* Ge$_{2}$TiZr (Amm2), +1.5% [100] uniaxial strain, lateral dimensions fixed: PBE DOS near E$_{F}$ (about ±0.2 eV) 0.485 states/eV per atom, E(ε) − E(0) 1.836 meV/atom, uniaxial stress (tension positive) 2.678 GPa
* CoHfPt$_{2}$Si$_{4}$ (Pm): PBE heat of formation -0.5 eV per atom
* smithsonite (CO$_{3}$Zn), (10$\bar{1}$0) in-plane biaxial strain of +3%: GW (G0W0 from PBE) calculated lowest direct bandgap 6.561 eV
* MoN$_{8}$Nb$_{7}$ (Pmm2), (010) in-plane biaxial strain of +1.6%: PET-OMat-S (machine-learned potential) E(ε) − E(0) 10.75 meV/atom, ⟨σ$_{∥}$⟩ (tension positive) 9.805 GPa
* BiMn$_{2}$O$_{6}$Sb (R3), antiferromagnetic order between adjacent (0001) planes: PBEsol+U cell volume per atom 12 Å³ per atom
* AuCu3-type ThSn3 (Pm-3m): r2SCAN cell volume per atom 27 Å³ per atom; vs experiment: volume 26.31 Å³/atom (diffraction)
* HfO$_{8}$Ti$_{2}$V (Pmmm), uniaxial [001] strain of -3%: PBEsol DOS near E$_{F}$ (about ±0.4 eV) 0.226 states/eV per atom, DOS spin polarization near E$_{F}$ 92.34 %, highest spin moment of any atom 0.993 Bohr magnetons, E(ε) − E(0) 13.35 meV/atom, uniaxial stress (tension positive) -13.35 GPa
* Al$_{2}$LuO$_{6}$Y (P2$_{1}$/c): SevenNet-l3i5 (machine-learned potential) lowest optical-branch frequency at the BZ center (negative for an imaginary mode) -91.88 cm^-1
* Ba$_{2}$FN (P$\bar{3}$m1): r2SCAN hole conductivity effective mass (directional harmonic mean) 2.128 m₀
* Ag (Fm$\bar{3}$m): PBEsol DOS near E$_{F}$ (about ±0.2 eV) 0.263 states/eV per atom, ⟨v$_{F}$⟩ 14.19 10⁵ m/s, Hill-averaged shear modulus G$_{H}$ 35.16 GPa, E$_{VRH}$ 96.03 GPa, c$_{11}$ 144.0 GPa, c$_{12}$ 106.6 GPa; vs experiment: shear modulus 28 GPa (approximate), Young's modulus 82.7 GPa (fcc), C11 124 GPa (A1, single crystal, 298 K, adiabatic), C12 92 GPa (cubic, single crystal, 298 K, adiabatic)
* AlGaInN$_{3}$ (Cm): r2SCAN m$_{e}$* 0.18 m₀
* TiSn2S6, sheet: LDA heat of formation -0.8 eV per atom
* SeTe$_{3}$W$_{2}$ (P3m1), uniaxial [11$\bar{2}$0] strain of +1.2%: rev-vdW-DF2 cell volume per atom 24 Å³ per atom
* InLiSb$_{2}$Sr$_{2}$ (Pmn2$_{1}$): PBEsol (remark: doubtful: it includes the strain energy of another functional's geometry) heat of formation -0.7 eV per atom
* MoTa (Pm$\bar{3}$m), +1.8% shear, axes [001] and [110]: rSCAN DOS near E$_{F}$ (about ±0.2 eV) 0.603 states/eV per atom, ⟨v$_{F}$⟩ 7.723 10⁵ m/s, E(ε) − E(0) 0.791 meV/atom, shear stress component 0.999 GPa
* Hg$_{4}$S$_{3}$Se (C2/m): LDA DOS near E$_{F}$ (about ±0.2 eV) 0.444 states/eV per atom
* Ge$_{2}$MoNiPd$_{2}$ (P$\bar{4}$m2), (100) in-plane biaxial strain of -1.6%: r2SCAN cell volume per atom 15 Å³ per atom
* ZrS2, sheet: PBE0@PBE valence band maximum below the vacuum level 7.3 eV
* PdSi (I$\bar{4}$m2): LDA DOS near E$_{F}$ (about ±0.2 eV) 0.513 states/eV per atom, ⟨v$_{F}$⟩ 7.134 10⁵ m/s
* O$_{6}$PbSrZr$_{2}$ (I$\bar{4}$2m), (001) plane strained biaxially by +3%, remaining dimensions unchanged: PBE hole conductivity effective mass (directional harmonic mean) 1.778 m₀
* SSe$_{3}$Te$_{2}$Zr$_{3}$, two-dimensional (2D) nanosheet: r²SCAN+rVV10 calculated lowest direct bandgap 0.428 eV
* InGa6YN8 (P-42m): PET-MAD-S 1.6 (machine-learned potential) cell volume per atom 13 Å³ per atom
* GeO$_{8}$Sn$_{3}$ (Immm), uniaxial [010] strain of +0.75%: PBE lattice constant a 6.295 Å, b 6.761 Å, lattice parameter c 6.737 Å, mass density 6.449 g/cm3, average distance from each atom to its closest neighbor 1.996 Å, shortest Sn–neighbor distance in the first coordination shell 2.049 Å
* Si$_{8}$TaTi$_{3}$ (Cm): PBEsol DOS near E$_{F}$ (about ±0.4 eV) 0.336 states/eV per atom